DFT results

formula	space group	system	theory	V/N [Å^3/atom]	expt.
AlAs7Ga3In3	R3m	-	PET-MAD-S 1.6 (machine-learned potential)	25.2	-
Te	P3121	at 0.5 GPa	DFT (r2SCAN)	35.0	Te (P3121) at ambient pressure: volume = 33.99 Å³/atom (diffraction)
NiCu3Al2	P-3m1	-	DFT (r2SCAN)	12.4	-
Hg2Se4Si	I-4	-	MACE-MPA-0 (machine-learned potential)	27.8	-